Calculations on ordered CaCl₀.₄Br₁.₆ (space group P4/n) with PBE yield an average volume per atom of 29 Å³ per atom.
Calculations on ScGa₃B₃ (space group R3m) with MACE-MPA-0 (machine-learned potential) yield an average volume per atom of 16 Å³ per atom.
With PBEsol, we obtain for NaMgP (space group P63mc) (+1.5% biaxial strain in the (0001) plane) an average volume per atom of 25 Å³ per atom.
Calculations on cubic perovskite SrTiO₃ (under uniaxial strain of -1.5% in the [111] direction) with rigid-ion Morse (force field) yield an average volume per atom of 12 Å³ per atom. In the lab, unstrained SrTiO3 (Pm-3m) shows a volume of 11.91 Å³/atom (diffraction).
Calculations on Ta₂Ru₂Ni₃Si₈ (space group R3m) with PBEsol yield an average volume per atom of 15 Å³ per atom.
Calculations on ordered Ga₀.₅Al₀.₅N (space group P3m1) (under uniaxial strain of +1.5% in the [11̄00] direction) with PBEsol yield an average volume per atom of 11 Å³ per atom.
Calculations on CdSnO2 (space group P4mm) with PBE+D3(BJ) yield an average volume per atom of 17 Å³ per atom.
Calculations on GaAs (under uniaxial strain of -0.8% in the [110] direction) with GFN1-xTB (tight binding) yield an average volume per atom of 24 Å³ per atom. When unstrained GaAs (F-43m) is measured, the volume is 22.59 Å³/atom (diffraction).
Calculations on H₂HgSnO₄ (space group Pmc2₁) (-1% (001) biaxial strain) with PBEsol yield an average volume per atom of 11 Å³ per atom.
With r2SCAN, we obtain for SrMg₂Bi₂ (space group P3̄m1) an average volume per atom of 32 Å³ per atom.
With PBEsol, we obtain for Ta₂NbPO₂ (space group Pm) an average volume per atom of 13 Å³ per atom.
With PBE+U, we obtain for NaPtVF₆ (space group P4₂nm) an average volume per atom of 14 Å³ per atom.